Computed values

According to HSE, Cs3PS3 (space group R3m) has a lattice constant a of 11.15 Å, a lattice constant c of 6.926 Å, a density of 3.514 g/cm³ and a mean distance to the nearest neighbour of 2.700 Å.
At the r²SCAN level, MgCu2GeSe4 (space group I-42m) (uniaxial strain ε = -3% along [001]) shows a lattice constant a of 5.785 Å, a lattice constant c of 10.73 Å, a density of 4.995 g/cm³, a mean distance to the nearest neighbour of 2.422 Å, a shortest distance from Cu to its first shell of neighbours of 2.403 Å and a longest distance from Cu to its first shell of neighbours of 2.403 Å.
As measured, Zn2V2O7 (C2/c) has a = 7.428, b = 8.329, c = 10.089 Å (alpha, monoclinic, 300 K, powder XRD, on the paper's own axes). At the r²SCAN level, α-zinc pyrovanadate shows a lattice constant a of 7.470 Å, a lattice constant b of 8.263 Å, a lattice constant c of 10.10 Å, a density of 3.950 g/cm³, a mean distance to the nearest neighbour of 1.741 Å and a β of the conventional cell of 111.6 °.
At the r²SCAN level, Rb3O4F (space group I4/mmm) shows a lattice constant a of 4.055 Å, a lattice constant c of 19.69 Å, a density of 3.482 g/cm³ and a mean distance to the nearest neighbour of 2.038 Å.